* Cr7Te8 in No. 12: r²SCAN magnetic moment 1.7 μB/atom
* FeCu in No. 123: r2SCAN-L magnetic moment 1.4 μB/atom [expt.: FeCu (alloy, Fm-3m): saturation moment per atom = 1.162 μB (0 K, saturation magnetization)]
* MnFeNi4Ga2 in No. 123, [001] axis strained uniaxially by +1%: r²SCAN magnetic moment 1.1 μB/atom
* Li2Ni2TeO6 in C2/m: GGA-PBEsol (remark: not the ground state) magnetic moment 0.4 μB/atom
* CoPt7 in No. 225, +2% isotropic strain within the (001) plane: r²SCAN (remark: doubtful) magnetic moment 0.6 μB/atom
* Re7Fe in No. 225, at the lattice parameters of Mn7Fe: HSE06 magnetic moment 0.0 μB/atom
* Sc2MnIr3 in No. 164: mBEEF magnetic moment 0.7 μB/atom
* V2Sn3Se10 in P-3m1: r²SCAN magnetic moment 0.1 μB/atom
* VWO4 in No. 26: r2SCAN-L magnetic moment 0.3 μB/atom
* Ce2PdIn8 in No. 123, at p = 1 GPa: r²SCAN (remark: doubtful: the run may have ended in a false, metastable or unconverged electronic or spin state) magnetic moment 0.2 μB/atom
* WCr2PtC in No. 123, at the lattice parameters of WCr2PtN: GGA-PBEsol magnetic moment 0.0 μB/atom
* Cr4ZrSe8 in No. 164: mBEEF magnetic moment 0.9 μB/atom